With HSE06, we obtain for beta-CuI [P-3m1, #164] a ΔH_f of -0.38 eV/atom. As measured, CuI (marshite, F-43m) has a formation enthalpy of -67.8 kJ/mol (298 K). With HSE06, we obtain for pyrochlore In2Ge2O7 a ΔH_f of -1.66 eV/atom. With HSE06, we obtain for ZnCd2K3Sb3 [Cmcm, #63] a calculated electronic band gap of 1.01 eV. With r2SCAN, we obtain for ZrGeSb [Pnma, #62] a ΔH_f of -0.61 eV/atom. With r2SCAN, we obtain for Sn6Cu8Li15 [Fm-3m, #225] a density of 4.68 g/cc, a decomposition energy ΔE_d (compound minus competing phases) of 183 meV atom⁻¹, a cohesive energy of 2.70 eV/atom and a total density of states (TDOS) at E_F of 0.27 per eV per atom. Calculations on TiNd2O2N2 [Cmce, #64] with r2SCAN yield a density of 6.90 g/cc and a decomposition energy ΔE_d (compound minus competing phases) of 44 meV atom⁻¹. Calculations on In2HgS4 thiospinel with r2SCAN yield a smallest direct gap of the r2SCAN band structure underlying the model of 1.27 eV. When it is measured, the smallest direct gap is 1.75 eV (optical reflection). Calculations on Pd3B [Pnma] with r2SCAN yield a spin polarization P of the electric current (P < 0 for minority spin) of 0.0 %, a smallest principal value of the plasma frequency tensor of 3.60 eV, a free-carrier plasma frequency along the direction where it is highest of 4.85 eV, a ρλ of 13.8 10⁻¹⁶ Ω m², a ρ × λ (best axis) of 12.0 10⁻¹⁶ Ω m² and a product of bulk resistivity and mean free path along the least favourable axis of 19.4 10⁻¹⁶ Ω m². Calculations on Ti2Se2S [R-3m, #166] with r2SCAN yield a density of 4.79 g/cc, a cohesive energy of 4.86 eV/atom and a total density of states (TDOS) at E_F of 0.412 per eV per atom. Calculations on LiB [P6_3/mmc, #194] with phonons alone in PBEsol, at 300 K yield an electron λ_mfp(300 K) of 14.7 nm. With a calculation of effective masses (r2SCAN on HSE06's structure, without spin-orbit coupling), we obtain for CdP2 [Pna2_1, #33] a mean hole effective mass m_h* of 0.64 m₀, a m*_DOS,e of 1.54 m₀, a smallest principal value of the conduction-band effective mass tensor of 0.49 m₀, a heaviest principal electron mass of 1.07 m₀, a vertical energy gap from the conduction band edge to the next band up of 0.25 eV and a hole density-of-states effective mass of 1.11 m₀. With HSE06, we obtain for Ba2PbBrCl5 [Cm] a calculated electronic band gap of 4.29 eV. Calculations on hexagonal Na3Bi [P63/mmc] with HSE06 yield a calculated E_g^dir of 0.25 eV. In the lab, Na3Bi (6-layer polytype, P63/mmc) shows a band gap of 0.07 eV (film, 4 layers, 4.5 K, scanning tunnelling spectroscopy). Calculations on AsPSe3 [P3, #143] with r2SCAN+rVV10 yield a magnetic moment per atom of 0.00 Bohr magnetons per atom. Calculations on CaZnSe4C4N4 [P-1, #2] with r2SCAN, of the electrons alone, at long wavelengths yield a refraction index of 1.850 and a linear birefringence of 0.437. Calculations on PdNb2 [Fmmm, #69] with r2SCAN+rVV10 yield a ΔH_f of -0.25 eV/atom.